With GGA-PBEsol, we obtain for CsPbBr<sub>3</sub> (Amm2, no. 38) (+1.2% uniaxial strain along [010]) an atomic volume of 39.5 Å^3/atom. Experiment gives unstrained CsPbBr3 (Pnma) a volume of 39.66 Å³/atom (293 K, diffraction).
With GGA-PBEsol, we obtain for Sb2SeTe2 (C2/m) (+0.5% biaxial strain in the (001) plane) (remark: doubtful: the gap is so narrow that the bands may be crossed or inverted) a theoretical band gap of 0.02 eV. Measurements on unstrained Sb2SeTe2 (alloy, R-3m) find a band gap of 0.24 eV (300 K, infrared transmission).
With CHGNet 0.3.0 (machine-learned potential), we obtain for SiC (P6<sub>3</sub>/mmc, no. 194) (-1% uniaxial strain along [11-20]) (remark: without LO-TO splitting) an ω<sub>max</sub>(Γ) of 689 cm⁻¹. Measurements on unstrained SiC (3-layer polytype, F-43m) find a highest zone-centre phonon of 795 cm⁻¹ (Raman).
With GGA-PBEsol, we obtain for Ti<sub>5</sub>FeSn<sub>2</sub> (Amm2, no. 38) (at 15 GPa) a lattice parameter a of 4.442 Å, a b-axis length of 5.910 Å, a c-axis lattice parameter of 9.160 Å, a ρ of 7.356 g/cc, an average nearest-neighbor distance of 2.598 Å and an average nearest-neighbor distance at the 12-coordinate Ti site of 2.782 Å.
With r²SCAN, we obtain for a sheet of Ti2Sn2WSe10 a density of states N(E) averaged over approximately E<sub>F</sub> ± 0.2 eV of 0.342 states/eV per atom.
With r²SCAN, we obtain for K4PBr (R-3m) an atomic volume of 40.5 Å^3/atom.
With HSE, we obtain for rock-salt AgCl (Fm-3m, no. 225) (on the lattice of AgBr) a theoretical lowest direct bandgap of 4.200 eV. In the lab, unstrained AgCl (Fm-3m) shows a smallest direct gap of 5.1 eV (roughly, at an unstated temperature, from the absorption edge).
With vdW-DF-cx, we obtain for WMo<sub>3</sub>S<sub>8</sub> (Imm2, no. 44) a theoretical lowest direct bandgap of 1.551 eV.
Calculations on HfSi<sub>3</sub>O<sub>8</sub> (C2/m, no. 12) (+0.75% shear strain between [010] and [100]) with GGA-PBEsol yield a theoretical lowest direct bandgap of 3.386 eV.
Calculations on In<sub>2</sub>GeSnO<sub>7</sub> (Cm, no. 8) with GGA-PBEsol yield a direction-averaged hole mass m<sub>h</sub> (harmonic mean) of 2.041 mₑ.
Calculations on HfTiNi2Sn2 (Pmn21) (+4.5% biaxial strain in the (100) plane, other dimensions held) with r²SCAN yield a theoretical band gap of 0.30 eV.
With GGA-PBE, we obtain for a 2D sheet of MoReS<sub>4</sub> (-1.5% biaxial strain in its plane) an average nearest-neighbor distance of 2.394 Å, a thickness d from the bottommost to the topmost atom of 3.325 Å, a smallest first-neighbour distance of rhenium of 2.380 Å and a longest center-to-vertex distance in the Re coordination polyhedron of 2.410 Å.